{"compound": "rock-salt cadmium(II) oxide", "system": "biaxially strained by -0.75% in the (111) plane", "method": "SevenNet-0 (machine-learned potential)", "remark": "without LO-TO splitting", "top optical phonon [cm⁻¹]": 248, "expt.": "unstrained CdO (rocksalt, Fm-3m): highest zone-centre phonon = 262 cm⁻¹ (infrared measurements)"}
{"compound": "3C-SiC", "space_group": "F-43m", "method": "PET-MAD-S 1.6 (machine-learned potential)", "remark": "without LO-TO splitting", "top optical phonon [cm⁻¹]": 756, "expt.": "highest zone-centre phonon = 797.5 cm⁻¹ (3C (zinc blende), 292 K, FTIR reflectance)"}